Simulation summary

MgTaF6 [Fm-3m] / r2SCAN / volume 15.4 Å³/atom
AgPS [Pnma], -1.2% biaxial strain in the (001) plane / PBEsol / volume 19.8 Å³/atom
SnS2 [Pa-3] / r2SCAN / volume 26.2 Å³/atom
PtB [P63/mmc] / PBEsol+SOC / volume 10.8 Å³/atom; vs observed: volume = 9.91 Å³/atom (diffraction)
ScPdAu4 [C2/m] / TM / volume 16.9 Å³/atom
Zn2SeS [Cm] / Stillinger-Weber (force field) / volume 21.5 Å³/atom
InAlP2 [P3m1] / GFN1-xTB (tight binding) / volume 23.8 Å³/atom
LiAgO [F-43m] / MACE-MPA-0 (machine-learned potential) / volume 13.5 Å³/atom
BaMgSe2 [P4/mmm] / PBEsol / volume 29.2 Å³/atom
SrNiSi [P4/nmm] / HSE06 / volume 23.5 Å³/atom
Na2LiRhH6 [P-3m1], +1.6% biaxial strain in the (0001) plane / PBEsol / volume 11.9 Å³/atom
LiPr2O3H [Immm] / r2SCAN / volume 11.7 Å³/atom
BaHfP2 [C2/m] / r2SCAN / volume 24.6 Å³/atom
LaRu2GeP [I4mm] / PET-MAD-S 1.6 (machine-learned potential) / volume 18.2 Å³/atom
FrMgI3 [P63/mmc] / r2SCAN / volume 42.8 Å³/atom
TaNbAs2P2 [P1] / HISS / volume 16.6 Å³/atom